Within r2SCAN meta-GGA, Ce2O3 (P-3m1) is found to have a density of 6.92 g/cm³ and a cohesive energy of 6.92 eV/atom. Measurements on Ce2O3 (P-3m1) find a density of 6.86 g/cm³ (trigonal).
Within r2SCAN meta-GGA, the point defect C_i in Zr3Pd12Zn (P4/mmm) is found to have a binding energy of one added C atom of -2.00 eV, a volume that one added C atom takes up of 8.3 Å³ and a change of the cell's net moment with one C atom added of 0.00 μB.
HoSBr (Pmmn) was studied in optB86b-vdW (remark: 4f levels left out), where its calculated band gap equals 2.73 eV.
Within HSE06 hybrid DFT, TiTe7S8O32 (P1) is found to have a volume of 15.7 Å³/atom.
Within r2SCAN+rVV10, CaLa2Bi2 (I4/mmm) is found to have a net magnetic moment of 0.00 μB/atom.
Within HSE06 hybrid DFT, zinc-blende GaAs (F-43m) is found to have a calculated band gap of 1.45 eV. In experiments on GaAs (F-43m), the band gap is 1.42 eV (300 K, bulk).
The (010) surface of PdSnSe2 (Pmn21) was studied in r2SCAN+rVV10, where its work function equals 5.16 eV.
ZrFe3Co3Ga6 (P-1) was studied in r2SCAN meta-GGA, where its volume equals 13.6 Å³/atom.
Within r2SCAN meta-GGA, HfIn (P4/mmm) is found to have a bulk modulus of 107 GPa.
The (100) surface of AlF3 (Pm-3m) was studied in r2SCAN meta-GGA (remark: may be polar), where its surface energy equals 2.87 J/m2.
Cu2InGaS4 (I-42m) was studied in r2SCAN+rVV10, where its shear modulus equals 32 GPa and its Young's modulus equals 85 GPa.
MnWO4 (P2/c) was studied in r2SCAN+rVV10, where its density equals 7.44 g/cm³, its energy above competing phases equals -101 meV/atom and its cohesive energy equals 6.22 eV/atom. Experimentally, it has a density of 7.12 g/cm³ (huebnerite).
Within r2SCAN+rVV10, C2N2(100) surface (Pbca) (atoms: as cut, against: Si) is found to have a semilocal ionisation energy of 9.94 eV and a semilocal electron affinity of 5.10 eV.
LiSr2ReN4 (P21/m) was studied in DD-r2SCANH with spin-orbit coupling, where its excess of the least direct gap over the band gap by DD-r2SCANH equals 0.00 eV.
Within r2SCAN meta-GGA, Pd5InAl2 (I4/mmm) is found to have a calculated band gap of 0.00 eV.
rosiaite-type MnSb2O6 was studied in HSE06 hybrid DFT, where its calculated band gap equals 2.83 eV. As measured, MnSb2O6 (P321) has a band gap of 1.78 eV (nanostructure, photoacoustic spectroscopy).
HfZr3 (P63/mmc) was studied in r2SCAN meta-GGA, where its net magnetic moment equals 0.00 μB/atom.
Bi23ScGe2O40 (P1) was studied in r2SCANh, where its formation energy equals -1.41 eV/atom.
Within r2SCAN+rVV10, KRe2O4F7 (P2/c) is found to have a calculated least direct gap of 3.57 eV.
Within r2SCAN meta-GGA, Ti2AuBe2(301) surface (P4/mbm) is found to have a work function of 4.14 eV.
Within HSE06 hybrid DFT, BaGaAlS4 (Fddd) is found to have a calculated least direct gap of 4.17 eV and a calculated band gap with spin-orbit coupling of 4.14 eV.
The (001) surface of Ti5GeSi2 (Cmcm) (slab: large) was studied in r2SCAN meta-GGA, where its adsorption energy of F by r2SCAN equals -2.75 eV.
The (210) surface of CaPtGe (Pnma) was studied in r2SCAN meta-GGA, where its surface energy equals 1.02 J/m2.
The (0001) surface of Fe5Sn (P-3m1) was studied in r2SCAN meta-GGA, where its work function equals 4.57 eV.
Within r2SCAN meta-GGA, LaTh4N5 (I4/m) is found to have a shear modulus of 86 GPa and a Young's modulus of 222 GPa.
Mn3O4 (I41/amd) was studied in r2SCAN+U, where its volume equals 11.3 Å³/atom. When Mn3O4 (I41/amd) is measured, the volume is 11.25 Å³/atom (295 K, diffraction).
Within TASK, stannite CuZn2InS4 (I-42m) is found to have a calculated excess of the least direct gap over the band gap in TASK of 0.00 eV.
Within r2SCAN+U, scaled to measurement, Mg2ZnO3 (P-3m1) is found to have an energy of Mn²⁺'s emission from r2SCAN+U of 1.73 eV.
Within r2SCAN+rVV10, Mg2CdZnS4 (Pmn21) is found to have a bulk modulus of 66 GPa.
ErSF (P4/nmm) was studied in r2SCAN meta-GGA, where its electronic permittivity by r2SCAN equals 5.33.
Within r2SCAN meta-GGA, Lu2TiO5 (Pnma) (elements: metals) is found to have an energy of the cheapest swap of two unlike atoms of 2.57 eV.
Within DFT (PBEsol), Rb6PdGe2 (R-3m) is found to have a net magnetic moment of 0.00 μB/atom.